Computed values

Compound  Symmetry  Case  Theory  Remark  Result  measured
tetragonal HfNbAg  P4/nmm  -  PBEsol  -  bulk modulus 146 GPa  -
cubic BaSnO3  -  -  LDA  -  calculated band gap 1.2 eV  band gap = 3.1 eV (perovskite)
cubic Ba2YAsO6  Fm-3m  cell parameters taken from Ba2ScAsO6  HSE06  -  calculated band gap 6.0 eV  -
tetragonal VMoN  P4/nmm  -  optB88-vdW  -  volume 11 Å³/atom  -
rhombohedral VN2S6  R3  under biaxial strain of +0.75% in the (0001) plane  r2SCAN+D3(BJ)  -  density of states within about 0.2 eV of the Fermi level 0.382 states/eV per atom; energy relative to the unstrained cell 0.911 meV/atom; mean in-plane stress, positive in tension 1.155 GPa  -
tetragonal CaYPt2  P4/mmm  +1.5% [001] uniaxial strain  rSCAN  -  calculated band gap 0.0 eV  -
cubic CaLaCoGa  F-43m  -  HSEsol  not the ground state  bulk modulus 49 GPa  -
Hf3GeC  Cmcm  -  MACE-MPA-0 (machine-learned potential)  -  shear modulus (Hill average) 84.71 GPa; Young's modulus (Hill average) 216.9 GPa; Poisson's ratio (Hill average) 0.280; longitudinal speed of sound in a polycrystal 4.729 km/s; transverse speed of sound in a polycrystal 2.614 km/s; elastic Debye temperature 339.8 K  -
B1 YN  -  under biaxial strain of +0.5% in the (001) plane  HISS  -  calculated band gap 1.6 eV  unstrained YN (Fm-3m): band gap = 1.5 eV
L12 TiPd3  -  under biaxial strain of +0.75% in the (111) plane  HISS  -  mean Fermi velocity 3.259 10⁵ m/s; energy relative to the unstrained cell 2.015 meV/atom; mean in-plane stress, positive in tension 2.857 GPa  -
trigonal CaSc2Te3  P-3m1  -  PBEsol  -  density of states within about 0.2 eV of the Fermi level 0.462 states/eV per atom; shear modulus (Hill average) 29.65 GPa; Young's modulus (Hill average) 76.00 GPa; elastic constant C11 95.79 GPa; elastic constant C12 35.03 GPa; elastic constant C13 43.45 GPa  -
orthorhombic TaNb2Cr2Mo  Cmmm  -  PBEsol+DMFT  -  largest lasting moment of a d shell in the paramagnet 0.315 μB; largest instantaneous moment of a d shell 2.051 μB; mass enhancement of the quasiparticles 1.217  -
Ba2AuCu  Fm-3m  on the lattice of Ca2AuCu  PBEsol  -  calculated band gap 0.0 eV  -
hexagonal LuCuSi  P63/mmc  -  HSE06  -  volume 18 Å³/atom  volume = 17.33 Å³/atom (diffraction)
Zr3N2  R-3c  -  r2SCAN  -  energy of formation -1.6 eV/atom  -
orthorhombic WSnO4  -  under biaxial strain of +1.5% in the (001) plane  DD-r2SCANH  -  calculated smallest direct gap 2.868 eV  unstrained WSnO4 (β, cubic, P213): band gap = 2.6 eV